DFT results

orthorhombic Nb5P6Ta [Imm2, #44] by PBE => density of states N(E) averaged over approximately E_F ± 0.4 eV 0.257 states/eV per atom
YF3 [Pm-3m] by LDA (VWN) => theoretical band gap 6.99 eV
rhombohedral CoNiSb2Si2 [R3m, #160] by MACE-MPA-0 (machine-learned potential) => G_Hill 25.42 GPa, E_Hill 71.16 GPa, C11 151.0 GPa, C12 97.03 GPa, C13 107.5 GPa, C33 137.6 GPa
trigonal CMo2N3Ru2 [P3m1, #156], pressurized to 12 GPa by PBEsol => density of states N(E) averaged over approximately E_F ± 0.2 eV 0.815 states/eV per atom
hexagonal Ni3Si2Sm [P6/mmm, #191] by PBE => mean atomic volume 14.3 Å3/atom
orthorhombic Al3CoTiW [Amm2, #38] by SevenNet-0 (machine-learned potential) (remark: doubtful: it relaxed to a cell whose proportions differ from the given one's by over 8%) => bulk modulus B_0 162 GPa
olivine-type magnesium thioaluminate by HSE06@PBE => theoretical band gap 4.06 eV [lab value: optical gap 4.33 eV (at 13 K, by optical absorption, on a single crystal)]
In2Ga2N3F3 [R3] by LDA => electron effective mass 0.17 m0
rhombohedral Co3PdSi4 [R3, #146], +1% [0001] uniaxial strain by r2SCAN => mean atomic volume 11.4 Å3/atom
hexagonal Br3CsZn [P63/mmc, #194] by PBE (remark: doubtful: it includes the strain energy of another functional's geometry) => ΔE_f -1.36 eV/atom
CoRh4Al5 [P4/m], at 20 GPa by MACE-MPA-0 (machine-learned potential) => mean atomic volume 12.2 Å3/atom
rhombohedral silver ferrite [R-3m, #166], +1.5% [1-100] uniaxial strain by PET-OMat-S (machine-learned potential) => mean atomic volume 11.9 Å3/atom [lab value: unstrained AgFeO2 (R-3m): volume 12.39 Å³/atom (diffraction)]